DFT results

Calculations on Li6CSe (P-6m2) (at 12 GPa) with PET-OMat-S (machine-learned potential) yield a cell volume per atom of 10.8 Å3/atom. Calculations on Hf2ZrTiSi4 (Pm) ((001) in-plane biaxial strain of +1.5%) with r²SCAN yield a cell volume per atom of 16.9 Å3/atom. With LDA, we obtain for rhombohedral LaAlO3 (R-3c) ((0001) in-plane biaxial strain of +1%) a cell volume per atom of 10.7 Å3/atom. When unstrained LaAlO3 (R-3c) is measured, the volume is 10.85 Å³/atom (diffraction). With PET-OMAD-S (machine-learned potential), we obtain for Ga2AlPAs2 (I-4m2) ((100) in-plane biaxial strain of -3.6%) a cell volume per atom of 20.9 Å3/atom. Calculations on In4Te2SeS (P3m1) with LDA yield a cell volume per atom of 30.4 Å3/atom. With PET-OMat-S (machine-learned potential), we obtain for ZrVSe4 (P4/mmm) a cell volume per atom of 22.1 Å3/atom. With PET-MAD-S 1.6 (machine-learned potential), we obtain for Nb4AsP3 (Cm) ((100) in-plane biaxial strain of +1.6%) a cell volume per atom of 16.6 Å3/atom. Calculations on SnMoS4 (P-6m2) ((0001) in-plane biaxial strain of -2.4%) with rev-vdW-DF2 yield a cell volume per atom of 19.2 Å3/atom. With PBEsol, we obtain for L12 Pt3Zn (+3% [001] uniaxial strain) a cell volume per atom of 14.6 Å3/atom. In experiments on unstrained Pt3Zn (Pm-3m), the volume is 14.75 Å³/atom (diffraction). Calculations on BaPbZr2O6 (Pmm2) ((001) in-plane biaxial strain of +2%) with PET-MAD-S 1.6 (machine-learned potential) yield a cell volume per atom of 15.2 Å3/atom. Calculations on D019 Ti3Ga (P63/mmc) with r²SCAN yield a cell volume per atom of 16.2 Å3/atom. In the lab, it shows a volume of 16.54 Å³/atom (diffraction). Calculations on MgNb2O6 (Cmmm) with SevenNet-0 (machine-learned potential) yield a cell volume per atom of 11.9 Å3/atom. Measurements on MgNb2O6 (Pbcn) find a volume of 11.31 Å³/atom (diffraction). Calculations on CSi2 (P-3m1) with MACE-MPA-0 (machine-learned potential) yield a cell volume per atom of 12.7 Å3/atom. With r2SCAN+rVV10, we obtain for L12 YAl3 a cell volume per atom of 19.0 Å3/atom. With r²SCAN, we obtain for face-centered cubic Ru a cell volume per atom of 13.6 Å3/atom. Experiment gives Ru (P63/mmc) a volume of 13.55 Å³/atom (diffraction). With CHGNet 0.3.0 (machine-learned potential), we obtain for merenskyite (PdTe2) (under an applied pressure of 4 GPa) a cell volume per atom of 23.7 Å3/atom. When PdTe2 (P-3m1) at ambient pressure is measured, the volume is 23.90 Å³/atom (113 K, diffraction). With r²SCAN, we obtain for Cd3Mg4O7 (Imm2) (+0.5% uniaxial strain along [010]) a cell volume per atom of 13.6 Å3/atom. Calculations on Al5P4As (R3m) with GFN1-xTB (tight binding) yield a cell volume per atom of 21.5 Å3/atom. Calculations on BaSrHf2O6 (P4/mmm) with PBEsol yield a cell volume per atom of 14.0 Å3/atom. With PET-MAD-S 1.6 (machine-learned potential), we obtain for TiPdSi2 (Pmn2_1) (+2% [100] uniaxial strain) a cell volume per atom of 14.3 Å3/atom. With PBE, we obtain for BaSrHfPbO6 (Pmm2) a cell volume per atom of 15.2 Å3/atom. With Tersoff (force field), we obtain for 24R-SiC (R3m) ((0001) in-plane biaxial strain of +1.5%) a cell volume per atom of 10.6 Å3/atom. As measured, unstrained SiC (24-layer polytype, R3m) has a volume of 10.37 Å³/atom (diffraction). Calculations on BaSrTi2O6 (Pmm2) (+0.8% [001] uniaxial strain) with SCAN yield a cell volume per atom of 12.5 Å3/atom. With PET-OMAD-S+D3(BJ) (machine-learned potential), we obtain for Mg3ZnO4 (C2/m) ((001) in-plane biaxial strain of -2.4%) a cell volume per atom of 8.9 Å3/atom.